Calculated properties

| Crystal | Symmetry | Case | Method | Remark | Result | measured |
|---|---|---|---|---|---|---|
| 4H-SiC | - | uniaxially strained by +1% along [0001] | PBE+D3(BJ) | without LO-TO splitting | highest optical phonon frequency at Γ 900 cm-1 | unstrained SiC (3-layer polytype, F-43m): highest zone-centre phonon 795 cm⁻¹ (Raman) |
| manganese iron boride (MnFe₃B₄) | Pm | (001) biaxial strain, ε = -1% | DFT-LDA | - | total magnetic moment per atom 0.66 μ_B/atom | - |